DFT results

## Br2ClHRb4 (space group P2/m), -3% [001] uniaxial strain
HSE06 results
remark: without LO-TO splitting
maximum zone-center phonon frequency (no LO-TO splitting): 456 cm^-1

## Ag3Ti (space group P6_3/mmc)
PBEsol+DMFT results
maximum long-time d-shell magnetic moment in the paramagnetic phase: 0.964 Bohr magnetons
largest equal-time local magnetic moment of any d shell: 1.889 Bohr magnetons
mass enhancement factor: 1.755

## Co3Si (space group Fm-3m)
LDA results
net magnetization: 0.86 μB per atom

## Bi2Se2Te (space group Immm)
PBEsol+D3(BJ) results
mean atomic volume: 30.0 Å³/atom
experiment: Bi2Se2Te (R-3m): volume 29.43 Å³/atom (diffraction)

## TiNb2Pt (space group Ama2)
HISS results
calculated band gap E_g: 0.00 eV

## Ge3SiTiW (space group C2)
HSE12+SOC results
density of electronic states g(E) within roughly 0.2 eV on either side of the Fermi level: 0.190 states/eV per atom

## GaGeLaY (space group C2)
r2SCAN+SOC results
calculated band gap E_g: 0.00 eV

## HfV5W2 (space group I4/mmm)
r2SCAN results
density of electronic states g(E) within roughly 0.2 eV on either side of the Fermi level: 1.447 states/eV per atom

## Al5B3Zr4 (space group P-6m2)
PET-OMAD-S (machine-learned potential) results
remark: doubtful: the cell and its end members may not have kept one structure
alloy formation enthalpy from the P6/mmm parent compounds ZrB2 and ZrAl2: 294.2 meV/atom

## CoSn (space group P6_3/mmc)
r2SCAN results
density of electronic states g(E) within roughly 0.2 eV on either side of the Fermi level: 0.847 states/eV per atom
Fermi-surface average of v_F: 3.569 10⁵ m/s

## Br2ClCs3H3Rb3 (space group Cm)
PET-MAD-S 1.6 (machine-learned potential) results
mean atomic volume: 36.4 Å³/atom

## Hf3MoCN3 (space group Amm2)
vdW-DF3-opt1 results
density of electronic states g(E) within roughly 0.2 eV on either side of the Fermi level: 0.326 states/eV per atom